1. W4CoRhAl6 in P-3m1: r2SCAN meta-GGA ρ_calc 10.54 g cm⁻³, avg. NN distance rNN 2.492 Å, cell parameter a 5.024 Å, lattice parameter c 7.634 Å, average Co-site bond length (6 nearest neighbors) 2.370 Å
2. Ge6Pb2O in P-3m1: DFT (PBEsol) ρ_calc 7.794 g cm⁻³, avg. NN distance rNN 2.466 Å, cell parameter a 6.893 Å, lattice parameter c 4.484 Å, mean first-shell distance ⟨R⟩ for the Ge site 2.316 Å
3. CoFe3N4 in Fmm2: r2SCAN meta-GGA ρ_calc 6.291 g cm⁻³, avg. NN distance rNN 1.818 Å
4. Sr2UMgO6 in Fm-3m: DFT (PBEsol) ρ_calc 6.444 g cm⁻³, avg. NN distance rNN 2.212 Å, cell parameter a 8.193 Å, average Mg-site bond length (6 nearest neighbors) 2.039 Å
5. Cr7Pb in I4/mmm: DFT (PBEsol) (remark: doubtful) ρ_calc 9.210 g cm⁻³, avg. NN distance rNN 2.503 Å, cell parameter a 4.108 Å, lattice parameter c 12.20 Å, average Pb-site bond length (14 nearest neighbors) 2.791 Å
6. Ca3Al3Sn2TaO14 in P321: HSE06 hybrid DFT ρ_calc 4.740 g cm⁻³, avg. NN distance rNN 1.899 Å, cell parameter a 8.222 Å, lattice parameter c 5.048 Å, average Ta-site bond length (6 nearest neighbors) 1.995 Å
7. ZnZr4In5 in P4/mmm: r2SCAN meta-GGA ρ_calc 7.761 g cm⁻³, avg. NN distance rNN 3.059 Å, cell parameter a 3.209 Å, lattice parameter c 20.87 Å, average Zn-site bond length (12 nearest neighbors) 3.007 Å
8. alpha-CF4, external pressure of 0.5 GPa: HSE06+D3 ρ_calc 2.321 g cm⁻³, avg. NN distance rNN 1.325 Å, min. F–1NN distance 1.325 Å, maximum first-shell F–neighbour separation r_max 1.325 Å
9. Li3InSc8Ni4 in I4/mmm: r2SCAN meta-GGA ρ_calc 4.001 g cm⁻³, avg. NN distance rNN 2.780 Å, cell parameter a 6.338 Å, lattice parameter c 15.09 Å, average In-site bond length (14 nearest neighbors) 3.271 Å
10. Ta6AgAu in Pm-3: r2SCAN meta-GGA ρ_calc 16.26 g cm⁻³, avg. NN distance rNN 2.679 Å, cell parameter a 5.217 Å, average Ta-site bond length (14 nearest neighbors) 3.032 Å
11. Np3Se4 in I-43d, under uniaxial strain of +1.2% in the [001] direction: DFT (PBEsol) ρ_calc 10.86 g cm⁻³, avg. NN distance rNN 2.882 Å, min. Se–1NN distance 2.878 Å, maximum first-shell Se–neighbour separation r_max 3.269 Å, strain averaged over the two transverse directions -0.263 %
12. Li2SnGeO4 in Cm: DFT (PBEsol) ρ_calc 4.638 g cm⁻³, avg. NN distance rNN 1.873 Å, cell parameter a 7.228 Å, lattice parameter b 7.392 Å, lattice parameter c 4.878 Å, lattice angle β of the conventional cell 132.3 deg
13. FeZrPb in Ima2: DFT (PBEsol) ρ_calc 10.62 g cm⁻³, avg. NN distance rNN 2.617 Å, cell parameter a 5.633 Å, lattice parameter b 6.146 Å, lattice parameter c 6.400 Å, average Zr-site bond length (15 nearest neighbors) 3.166 Å
14. MgYNi2 in P63/mmc: r2SCAN meta-GGA ρ_calc 5.603 g cm⁻³, avg. NN distance rNN 2.666 Å, cell parameter a 4.373 Å, lattice parameter c 8.256 Å, average Ni-site bond length (11 nearest neighbors) 2.792 Å
15. MnZn13 in C2/m: DFT (PBEsol) ρ_calc 7.694 g cm⁻³, avg. NN distance rNN 2.528 Å, cell parameter a 10.51 Å, lattice parameter b 7.520 Å, lattice parameter c 5.034 Å, lattice angle β of the conventional cell 101.0 deg; vs measured: a = 13.483, b = 7.663, c = 5.134 Å (on the paper's own axes)
16. SnGe4O5 in C2/m: DFT (PBEsol) ρ_calc 5.779 g cm⁻³, avg. NN distance rNN 1.962 Å, cell parameter a 12.27 Å, lattice parameter b 3.038 Å, lattice parameter c 8.498 Å, lattice angle β of the conventional cell 117.4 deg